First-principles data

* Ca$_{6}$SnO$_{8}$ in Fm$\bar{3}$m, #225: LDA (remark: without LO-TO splitting) highest zone-center phonon 534 cm⁻¹
* Cr$_{2}$Ta$_{2}$C$_{3}$ in C2/m, #12, (010) plane strained biaxially by +2%: PBEsol (remark: without LO-TO splitting) highest zone-center phonon 725 cm⁻¹
* Re$_{3}$Si$_{4}$ in I4/mmm, #139, at 4 GPa: PET-MAD-S 1.6 (machine-learned potential) (remark: without LO-TO splitting) highest zone-center phonon 431 cm⁻¹
* ordered In$_{0.75}$Ga$_{0.25}$As$_{0.5}$Sb$_{0.5}$ in Pmm2, #25: PBEsol (remark: without LO-TO splitting) highest zone-center phonon 221 cm⁻¹
* TlMgYCl$_{6}$ in P312, #149: HSE06 (remark: without LO-TO splitting) highest zone-center phonon 286 cm⁻¹
* Ca$_{4}$Sn$_{2}$SeO$_{7}$ in Pm, #6: MACE-MPA-0 (machine-learned potential) (remark: without LO-TO splitting) highest zone-center phonon 531 cm⁻¹
* ZrMoSe$_{3}$Te in P3m1, #156, (0001) plane strained biaxially by -0.5%: rVV10 (remark: without LO-TO splitting) highest zone-center phonon 308 cm⁻¹
* RbBe$_{2}$F$_{5}$ in C2, #5, sheared by +1.5% between the [010] and [100] axes: r2SCAN (remark: without LO-TO splitting) highest zone-center phonon 970 cm⁻¹
* LiCd$_{2}$InS$_{4}$ in I$\bar{4}$2m, #121: SevenNet-0 (machine-learned potential) (remark: without LO-TO splitting) highest zone-center phonon 290 cm⁻¹
* RbSrCO3F in P-6m2, -1% biaxial strain in the (10-10) plane: r²SCAN+D3(BJ)-ATM (remark: without LO-TO splitting) highest zone-center phonon 1455 cm⁻¹
* CaAuSi$_{2}$ in P6$_{3}$/mmc, #194: MACE-MPA-0 (machine-learned potential) (remark: without LO-TO splitting) highest zone-center phonon 244 cm⁻¹
* Cs$_{2}$AuH$_{5}$ in I4mm, #107: PET-OMat-S (machine-learned potential) (remark: without LO-TO splitting) highest zone-center phonon 2003 cm⁻¹
* TlIn$_{3}$H$_{4}$S$_{4}$ in P1, #1: r²SCAN+D3(BJ) (remark: without LO-TO splitting) highest zone-center phonon 4362 cm⁻¹
* WNbAl10 in P312: PET-OMat-S (machine-learned potential) (remark: without LO-TO splitting) highest zone-center phonon 372 cm⁻¹
* LaNiIn$_{2}$Si in Imm2, #44, in the LaPdIn$_{2}$Si lattice: r2SCAN (remark: without LO-TO splitting) highest zone-center phonon 297 cm⁻¹
* AsOF in Pna2$_{1}$, #33, +3% strain along [001], no Poisson relaxation: rVV10 (remark: doubtful: it relaxed to a cell whose proportions differ from the given one's by over 8%; without LO-TO splitting) highest zone-center phonon 730 cm⁻¹
* MgCd$_{2}$S$_{2}$Te in P3m1, #156, at 6 GPa: PET-OMAD-S (machine-learned potential) (remark: without LO-TO splitting) highest zone-center phonon 354 cm⁻¹
* Sr$_{2}$Au in Pnnm, #58: vdW-DF-C09 (remark: without LO-TO splitting) highest zone-center phonon 148 cm⁻¹
* Co$_{2}$NbSi$_{2}$ in I4/mmm, #139: HSE06 (remark: without LO-TO splitting) highest zone-center phonon 561 cm⁻¹
* ReO3-type CaZrF$_{6}$, +2.4% (001) biaxial strain, out-of-plane dimension fixed: r2SCAN (remark: without LO-TO splitting) highest zone-center phonon 600 cm⁻¹; vs observed: unstrained CaZrF6 (Fm-3m): highest zone-centre phonon = 637 cm⁻¹ (powder, 295 K, micro-Raman)
* ScGe$_{2}$SbS$_{5}$ in Cm, #8: PBEsol (remark: without LO-TO splitting) highest zone-center phonon 289 cm⁻¹
* Pb$_{3}$Sc$_{4}$O$_{9}$ in R$\bar{3}$, #148: PBEsol (remark: without LO-TO splitting) highest zone-center phonon 726 cm⁻¹
* K$_{2}$Na$_{2}$ZrSe$_{4}$ in C2/m, #12: r2SCAN (remark: without LO-TO splitting) highest zone-center phonon 252 cm⁻¹
* PbSn$_{3}$Se$_{4}$ in Cmmm, #65: PBEsol (remark: without LO-TO splitting) highest zone-center phonon 147 cm⁻¹
* KRhSSe in R3m: PET-MAD-S 1.6 (machine-learned potential) (remark: without LO-TO splitting) highest zone-center phonon 288 cm⁻¹
* ordered BeHg$_{0.5}$Zn$_{0.5}$Te$_{2}$ in P3m1, #156: r2SCAN (remark: without LO-TO splitting) highest zone-center phonon 479 cm⁻¹
* monoclinic SiAs in C2/m, #12: r²SCAN+D3(BJ) (remark: without LO-TO splitting) highest zone-center phonon 524 cm⁻¹
* GaPOS$_{3}$ in P1, #1: PBEsol (remark: without LO-TO splitting) highest zone-center phonon 947 cm⁻¹
* L12 Ag$_{3}$In, -0.5% strain applied along the [111] axis: PBEsol (remark: doubtful: the k-mesh, or the interpolation on it, may be too coarse; without LO-TO splitting) highest zone-center phonon 158 cm⁻¹
* SrCuTeF in P4/nmm, #129: PBEsol (remark: doubtful: two programs disagree under PBEsol; without LO-TO splitting) highest zone-center phonon 270 cm⁻¹
* AuNO$_{2}$F$_{6}$ in P2/m, #10, at 2 GPa: rVV10 (remark: without LO-TO splitting) highest zone-center phonon 2313 cm⁻¹
* cubic CaSiO3 perovskite in Pm-3m, +4.5% biaxial strain in the (110) plane: CHGNet 0.3.0+D3(BJ) (machine-learned potential) (remark: without LO-TO splitting) highest zone-center phonon 682 cm⁻¹